Within PBEsol, hexagonal diamond silicon (under uniaxial strain of -0.5% in the [11̄00] direction) is found to have a volume per atom of 20.0 Å3/atom. As measured, unstrained Si (Fd-3m) has a volume of 20.02 Å³/atom (300 K, diffraction). trigonal In₆N₂As₃Sb (P3m1) was studied in LDA, where its volume per atom equals 23.7 Å3/atom. Within PBE+U, hexagonal Ba₃VRu₂O₉ (P6₃/mmc) is found to have a volume per atom of 13.5 Å3/atom. La2Fe2In (P4/mbm) was studied in PBE, where its volume per atom equals 23.4 Å3/atom. Within MACE-MPA-0 (machine-learned potential), tetragonal Pb₂SSe (P4/mmm) (under uniaxial strain of +1% in the [001] direction) is found to have a volume per atom of 29.0 Å3/atom. tetragonal TiTaO₄ (P4̄m2) (pressure: 4 GPa) was studied in PET-OMat-S (machine-learned potential), where its volume per atom equals 10.2 Å3/atom. Within vdW-DF2, monoclinic Sn₂HfRuO₆ (C2/m) is found to have a volume per atom of 14.1 Å3/atom. monoclinic sodium hydrogen selenate (NaHSeO₄) (P2₁/c) (under uniaxial strain of +1.2% in the [001] direction) was studied in r2SCAN, where its volume per atom equals 12.9 Å3/atom. As measured, unstrained NaHSeO4 (P21/c) has a volume of 13.01 Å³/atom (diffraction). vacancy-ordered double perovskite Cs2MoCl6 (Fm-3m) was studied in AM05, where its volume per atom equals 32.2 Å3/atom. As measured, it has a volume of 29.58 Å³/atom (293 K, diffraction). Within GFN1-xTB (tight binding), orthorhombic GaAlPAs (Pmm2) (under uniaxial strain of -1.6% in the [010] direction) is found to have a volume per atom of 22.0 Å3/atom. Within PET-OMAD-S (machine-learned potential), LaYPt4Si4 (Cmmm) (-0.5% uniaxial strain along [100]) is found to have a volume per atom of 17.9 Å3/atom. tetragonal GaAl₂P₃ (I4̄m2) was studied in PBEsol, where its volume per atom equals 20.3 Å3/atom. orthorhombic Si₅C₇ (Amm2) (pressure: 0.5 GPa) was studied in rev-vdW-DF2, where its volume per atom equals 12.7 Å3/atom. Within SevenNet-l3i5 (machine-learned potential), rhombohedral Sn₂Si₃C₂Ge₃ (R3m) (remark: doubtful: it relaxed to a cell whose proportions differ from the given one's by over 8%) is found to have a volume per atom of 19.2 Å3/atom. Within r2SCAN, trigonal SrAl₂Si₂ (P3̄m1) (under uniaxial strain of +2% in the [0001] direction) is found to have a volume per atom of 23.0 Å3/atom. Within PBE, wurtzite indium nitride ((101̄0) in-plane biaxial strain of +1.5%) is found to have a volume per atom of 16.3 Å3/atom. In experiments on unstrained InN (P63mc), the volume is 15.39 Å³/atom (diffraction). Within LDA, tetragonal Na₂CdF₂Cl₂ (P4/mmm) is found to have a volume per atom of 22.1 Å3/atom. Within PBE, tetragonal CeCu₂Ge₂ (I4/mmm) is found to have a volume per atom of 17.7 Å3/atom. orthorhombic AgGaOS (Pmm2) ((010) in-plane biaxial strain of -1.2%) was studied in PW91, where its volume per atom equals 17.7 Å3/atom. Within PBEsol, trigonal Al₅GaN₆ (P3m1) is found to have a volume per atom of 10.6 Å3/atom. Within GFN1-xTB (tight binding), monoclinic In₅GaN₆ (Cm) (under uniaxial strain of -0.8% in the [001] direction) is found to have a volume per atom of 16.5 Å3/atom. Within PET-OMAD-S (machine-learned potential), trigonal Sn₃S₂Se (P3̄m1) is found to have a volume per atom of 24.5 Å3/atom. monoclinic Nb₆As₅P (C2) was studied in PBE, where its volume per atom equals 17.4 Å3/atom. Within PBEsol, gamma-Ge3N4 (Fd-3m) (+0.75% biaxial strain in the (001) plane) is found to have a volume per atom of 10.0 Å3/atom. Within PET-OMat-S (machine-learned potential), orthorhombic NbRuCoNi (Pmmm) is found to have a volume per atom of 13.2 Å3/atom. Within rigid-ion Morse (force field), MgZn7O8 (C2/m) (+1% biaxial strain in the (001) plane) is found to have a volume per atom of 9.2 Å3/atom. cubic rubidium selenide ((110) in-plane biaxial strain of +2.4%) was studied in PBE+D3(BJ), where its volume per atom equals 44.0 Å3/atom. Experiment gives unstrained Rb2Se (Fm-3m) a volume of 42.97 Å³/atom (diffraction). monoclinic Pt₄GeSi₃ (Pm) was studied in PET-OMat-S (machine-learned potential), where its volume per atom equals 15.7 Å3/atom. cubic NaTaO3 (Pm-3m) (+2% biaxial strain in the (001) plane) was studied in r2SCAN, where its volume per atom equals 12.7 Å3/atom. When unstrained NaTaO3 (Pm-3m) is measured, the volume is 12.15 Å³/atom (diffraction). hexagonal niobium diboride (NbB₂) (P6/mmm) (pressure: 16 GPa) was studied in PBEsol, where its volume per atom equals 8.7 Å3/atom. Within r2SCAN, zinc-blende SiGe (F-43m) (+0.5% biaxial strain in the (001) plane) is found to have a volume per atom of 21.5 Å3/atom. Within SevenNet-l3i5 (machine-learned potential), Ga3AlSb4 (Amm2) is found to have a volume per atom of 29.7 Å3/atom.